Computed values

| crystal | space group | system | method | volume [Å³/atom] | lab value |
|---|---|---|---|---|---|
| GeIn₃SbSe₇ | P3m1, trigonal | - | rev-vdW-DF2 | 26.1 | - |
| Li6CSe | P-6m2 | - | PET-OMat-S (machine-learned potential) | 13.4 | - |
| chalcopyrite CuAlS₂ | - | - | AM05 | 18.2 | volume 18.38 Å³/atom (diffraction) |
| LiZnB₂ | P6̄m2, hexagonal | pressurized to 6 GPa | PET-OMAD-S (machine-learned potential) | 9.5 | - |
| PtAgCu₂ | P2/m, monoclinic | biaxially strained by +2% in the (001) plane | SevenNet-0 (machine-learned potential) | 14.8 | - |
| cubic perovskite PbSnO₃ | Pm3̄m, cubic | pressurized to 7.5 GPa | MS2 | 12.9 | PbSnO3 (Fd-3m) at ambient pressure: volume 15.39 Å³/atom (diffraction) |
| PtNiSi | F4̄3m, cubic | biaxially strained by -3% in the (110) plane | GGA-PBEsol | 13.3 | - |
| LaY | P-6m2 | - | DFT-LDA | 31.4 | - |
| Mg₄SiGe | P4/mmm, tetragonal | ε_[100] = +1.5%, uniaxial | GGA-PBE | 21.9 | - |
| Zn₂STe | P4̄m2, tetragonal | - | GGA-PBEsol | 23.3 | - |
| Ti2CO2 | I-4m2 | -1.2% biaxial strain in the (110) plane | PET-OMat-S+D3(BJ) (machine-learned potential) | 11.9 | - |
| åkermanite-type Ba₂CoGe₂O₇ | - | - | PBE+U | 16.8 | volume 16.32 Å³/atom (300 K, diffraction) |
| In₆PAs₃Sb₂ | P3m1, trigonal | - | r2SCAN meta-GGA | 24.3 | - |
| HgZn₂Se₃ | Immm, orthorhombic | pressurized to 7.5 GPa | PET-OMAD-S (machine-learned potential) | 18.3 | - |
| HfZrO₄ | P4̄m2, tetragonal | pressurized to 16 GPa | CHGNet 0.3.0 (machine-learned potential) | 10.6 | - |
| Janus SnSSe | P3m1 | - | PBE+D3(BJ) | 24.0 | - |